Hf2TiCrN4 [No. 10], +3% equibiaxial strain in (100)
functional: DFT-PBE
total magnetic moment per atom: 0.17 μ_B/atom

orthorhombic MgGeN2
functional: GLLB-SC
computed min. direct gap: 4.708 eV
expt.: MgGeN2 (Pna21): band gap = 4.28 eV (film, optical transmittance)

VSSe, two-dimensional structure, under an in-plane biaxial strain of -1%
functional: DFT-r2SCAN
remark: doubtful
ionization energy: 6.19 eV

MoNi [No. 123]
functional: PET-OMat-S (machine-learned potential)
elastic tensor component C44: 147.7 GPa
Poisson's ratio νH in the Hill approximation: 0.327
longitudinal wave speed cL in a polycrystal: 5.964 km/s
shear sound speed (polycrystalline): 3.022 km/s
Debye temperature from elastic constants: 427.6 K

SiO2 [P6222]
functional: PBE+D3
average volume per atom: 13.8 A^3/atom
expt.: volume = 13.23 Å³/atom (diffraction)

LiSbTe2 [No. 164], uniaxial strain ε = -2% along [0001]
functional: PBE+D3(BJ)
computed VBM–CBM gap: 0.51 eV

CoAl2Cu [No. 187]
functional: DFT-PBE
average volume per atom: 13.0 A^3/atom

Co3Ni2Si10 [C2/m], -2% uniaxial strain along [100]
functional: DFT (LDA)
average volume per atom: 12.2 A^3/atom